Calculated properties

1. Pt2CuZn (Cmmm): LDA (remark: doubtful: it includes the strain energy of another functional's geometry) ΔE relative to I4/mmm 2.46 meV per atom
2. ReTiSe4 (Cmmm): OFR2 DOS within ~0.2 eV of EF 0.793 states/eV per atom
3. Zr2TiCo3Cu6 (Fmmm, No. 69), biaxially strained by +0.8% in the (001) plane: GAM DOS within ~0.4 eV of EF 0.376 states/eV per atom
4. V3Re4Si (Pmmm, No. 47): MACE-MPA-0 (machine-learned potential) (remark: without LO-TO splitting) highest Γ-point phonon frequency 293 cm^-1
5. Al3B2Sb5 (I-4m2), -4.5% biaxial strain in the (001) plane: GGA-PBEsol average in-plane stress (σxx + σyy)/2 (tensile > 0) -5.845 GPa
6. Ni2SSe2 (R-3m, No. 166), at 1.5 GPa: r2SCAN+rVV10 DOS within ~0.2 eV of EF 0.602 states/eV per atom
7. LiNa2F6 (P321): SevenNet-l3i5 (machine-learned potential) (remark: doubtful: it relaxed to a cell whose proportions differ from the given one's by over 8%; without LO-TO splitting) highest Γ-point phonon frequency 504 cm^-1
8. LaPdAuSn2 (P4/nmm, No. 129), uniaxially strained by +1.5% along [110]: TPSS calculated energy band gap 0.00 eV
9. Li3ScBi2 (P-3m1, No. 164): HSE (remark: doubtful: it includes the strain energy of another functional's geometry) formation energy per atom -0.71 eV atom⁻¹
10. potarite (PdHg), strained +1.5% in shear between [100] and [001]: LDA (VWN) DOS within ~0.2 eV of EF 0.276 states/eV per atom, avg. Fermi velocity vF 9.750 10⁵ m/s
11. Ni2Co3Ga (Cmmm): GGA-PBEsol DOS within ~0.2 eV of EF 1.329 states/eV per atom, electron spin polarization in an energy window around EF -67.12 %, largest atomic spin magnetic moment 1.522 Bohr magnetons
12. LaTaN2O (Fmmm, No. 69), uniaxially strained by +1.5% along [100]: r²SCAN cell volume per atom 13.3 Å³ per atom
13. FeNbGe2 (Pmmn, No. 59), AFM ↑↓↑↓: GGA-PBEsol largest atomic spin magnetic moment 1.746 Bohr magnetons, DOS within ~0.4 eV of EF 1.016 states/eV per atom
14. CaFeOTe (P21/m, No. 11), +2% biaxial strain in (001), no Poisson relaxation: B3PW91 calculated energy band gap 2.79 eV
15. cesium hydrogen sulfide (P21/m, No. 11): vdW-DF2 formation energy per atom -0.94 eV atom⁻¹ [experiment: CsHS (Pm-3m): formation enthalpy = -263.2 kJ/mol]
16. ordered Mg0.125Zn0.875O (P3m1, No. 156): HSE (remark: doubtful: it includes the strain energy of another functional's geometry) formation energy per atom -1.71 eV atom⁻¹
17. LaMn2Si2N (Cmmm, No. 65), uniaxially strained by +1% along [100]: HSE largest atomic spin magnetic moment 3.089 Bohr magnetons
18. La2PdPtIn2N2 (P21/m, No. 11): SCAN+rVV10 DOS within ~0.4 eV of EF 0.317 states/eV per atom
19. KNa2AsO4 (I-42m, No. 121): GGA-PBEsol formation energy per atom -1.77 eV atom⁻¹
20. Ta3WS6 (R3, No. 146), uniaxially strained by +0.8% along [11-20]: PET-MAD-S 1.6 (machine-learned potential) cell volume per atom 17.5 Å³ per atom
21. Nb5Al2C2N (R-3m, No. 166): GGA-PBEsol cell volume per atom 13.5 Å³ per atom
22. C2N4O4S3 (C2/c, No. 15): rVV10 cell volume per atom 14.8 Å³ per atom [experiment: volume = 15.61 Å³/atom (293 K, diffraction)]
23. ordered In0.75Ga0.25P0.25As0.75 (P3m1, No. 156), biaxially strained by -1.5% in the (0001) plane: r²SCAN cell volume per atom 25.8 Å³ per atom
24. GeTiO3 (P4mm, No. 99), at 8 GPa: r²SCAN (remark: doubtful) CBM effective mass 1.04 m₀